According to WC, ZrNbAlC [P-6m2] has a computed band-gap energy of 0.00 eV. At the GW (G0W0@r2SCAN) level, NaBiHf2O6 [Imm2] (-2% uniaxial strain along [001]) shows a computed band-gap energy of 4.18 eV. At the vdW-DF2 level, Cs2HgSe [Fm-3m] shows a computed band-gap energy of 1.78 eV. According to DD-RSH-CAM, CuBS2 [I-42d] (+1.5% uniaxial strain along [001]) has a computed band-gap energy of 3.18 eV. In the lab, unstrained CuBS2 (I-42d) shows a band gap of 3.61 eV (powder, UV-Vis diffuse reflectance). At the HSE level, SrMgScPt2 [I-4m2] shows a computed band-gap energy of 0.00 eV. At the RS-DDH level, MgCdSe2 [Pc] shows a computed band-gap energy of 2.43 eV. At the LAK level, Ag3Au2Zn [P4/mmm] (on the lattice of Mg3Au2Zn) shows a computed band-gap energy of 0.00 eV. At the HSE level, Bi2O2Te [I4/mmm] (-0.8% biaxial strain in the (001) plane) shows a computed band-gap energy of 0.17 eV.